DFT results

compound, symmetry, case, theory, remark, result, expt.
C₅Ta₂Ti₂V, "R3̄m, No. 166", "(0001) in-plane biaxial strain of +1.5%, no out-of-plane cell relaxation", PBEsol, "doubtful: the k-mesh, or the interpolation on it, may be too coarse", density of states within about 0.2 eV of the Fermi level 0.359 states/eV per atom, -
Lu2Mn21C6, Fm-3m, -, PBE, -, volume 10.3 Å³ per atom, -
B2NAs, C2/m, -2% biaxial strain in the (001) plane, rVV10, -, volume 10.9 Å³ per atom, -
CoBrCl, -, sheet, PBEsol, without LO-TO splitting, top optical phonon 252 cm⁻¹, -
HgMnSeTe, P3m1, -, LDA, -, volume 27.7 Å³ per atom, -
GeSi, "P3m1, No. 156", "biaxial ε∥ = -0.8%, (0001) plane", PBEsol0, -, calculated smallest direct gap 1.803 eV, -
Cu₂O₄Si, "I4₁/amd, No. 141", under uniaxial strain of -1.5% in the [001] direction, PBEsol, -, net moment 0.26 μB per atom, -
rock-salt SnSe, Fm-3m, -, PET-MAD-S 1.6 (machine-learned potential), -, volume 27.4 Å³ per atom, volume = 27.27 Å³/atom (diffraction)
Ge₅Si₄Sn, "I4̄, No. 82", under uniaxial strain of +1.6% in the [001] direction, GLLB-SC, -, mean electron mass 0.27 electron masses, -
AsCo₂In, "P2₁, No. 4", in the Co₂InSb lattice, PBEsol, -, mean distance to the nearest neighbour 2.388 Å; mean distance from the As site to its 13 nearest neighbours 2.847 Å, -
InN₃ScY, "P3m1, No. 156", under uniaxial strain of -2% in the [0001] direction, PBEsol, without LO-TO splitting, top optical phonon 591 cm⁻¹, -
Se₃TeVW, -, "2D sheet, in the WMoSe₃Te lattice", PBE, -, mean distance to the nearest neighbour 2.553 Å; height between the outermost atoms 3.496 Å; mean distance from the V site to its 6 nearest neighbours 2.550 Å, -
Ag₂K₃O₂Rb₃, "Pmmm, No. 47", -, PBE, -, energy of formation -0.57 eV per atom, -
FeO₆Pb₂Ta, "Pmm2, No. 25", "biaxial ε∥ = +1%, (010) plane", PET-OMat-S (machine-learned potential), not the ground state, volume 13.6 Å³ per atom, -
Al₂Te₃, "R3, No. 146", -, PBEsol, -, volume 31.0 Å³ per atom, -
Cd2Zn2S3Se, P3m1, -1.5% biaxial strain in the (0001) plane, PBEsol, -, lattice constant a 3.935 Å; lattice constant c 13.33 Å; density 4.931 g/cm³; mean distance to the nearest neighbour 2.406 Å; shortest distance from Zn to its first shell of neighbours 2.301 Å; longest distance from Zn to its first shell of neighbours 2.441 Å, -
CaCdMg₂Te₄, "Cm, No. 8", -, SevenNet-0 (machine-learned potential), -, energy of formation -0.92 eV per atom, -
BaIP, "Cc, No. 9", "biaxial ε∥ = +1.6%, (010) plane", PBE, -, lattice constant a 10.31 Å; lattice constant b 4.986 Å; lattice constant c 9.815 Å; density 4.386 g/cm³; mean distance to the nearest neighbour 2.883 Å; shortest distance from I to its first shell of neighbours 2.637 Å, -
BaO₂SnTe, "P4/mmm, No. 123", -, PBE, -, density 6.020 g/cm³; mean distance to the nearest neighbour 2.552 Å; lattice constant a 4.497 Å; lattice constant c 5.669 Å; mean distance from the Te site to its 2 nearest neighbours 2.835 Å, -
HfS₃SeSn, -, 2D sheet, rev-vdW-DF2, -, density of states within about 0.2 eV of the Fermi level 0.100 states/eV per atom, -
Sc2H3P3O9, P63/m, -, r2SCAN+D3(BJ)-ATM, -, volume 13.3 Å³ per atom, "volume = 13.52 Å³/atom (293 K, diffraction)"
Hf2TiSnS8, -, sheet, SCAN, -, calculated smallest direct gap 1.174 eV, -
w-AlN, -, -, HSE06, -, calculated smallest direct gap 5.557 eV, "band gap = 5.9 eV (hexagonal, 293 K)"
Na₆PSbTe₈, "Amm2, No. 38", -, HSE06, -, calculated smallest direct gap 0.439 eV, -
Ga6AlAs7, R3m, -3% uniaxial strain along [1-100], PET-OMAD-S (machine-learned potential), -, "energy relative to the unstrained cell 6.322 meV/atom; uniaxial stress, positive in tension -2.942 GPa", -
CaO₆Sn₂Sr, "P4/mmm, No. 123", -, r2SCAN, -, shear modulus (Hill average) 97.11 GPa; Young's modulus (Hill average) 244.6 GPa; elastic constant C11 328.8 GPa; elastic constant C12 90.68 GPa; elastic constant C13 88.32 GPa, -
HfN₃TiZr, "P3m1, No. 156", -, PET-OMat-S (machine-learned potential), -, elastic constant C44 168.3 GPa; Poisson's ratio (Hill average) 0.254; longitudinal speed of sound in a polycrystal 6.986 km/s; transverse speed of sound in a polycrystal 4.013 km/s; elastic Debye temperature 593.5 K, -
Be3CS, P3m1, "-3.6% biaxial strain in the (0001) plane, other dimensions held", PBE+D3(BJ), doubtful, longest distance from Be to its first shell of neighbours 2.362 Å, -
Sb2O3, Fd-3m, -, LDA, -, volume 16.1 Å³ per atom, volume = 17.10 Å³/atom (diffraction)
Al₆CuPt₂Ti₃, "Imm2, No. 44", "biaxial ε∥ = +3%, (010) plane", LDA, -, "density of states within about 0.4 eV of the Fermi level 0.546 states/eV per atom; energy relative to the unstrained cell 17.95 meV/atom; mean in-plane stress, positive in tension 6.270 GPa", -
P₂Sc, "P6/mmm, No. 191", -, LDA, -, volume 15.7 Å³ per atom, -
SeSn₂Te, "P4/mmm, No. 123", pressurized to 1.5 GPa, PET-OMat-S (machine-learned potential), -, bulk modulus 51 GPa, -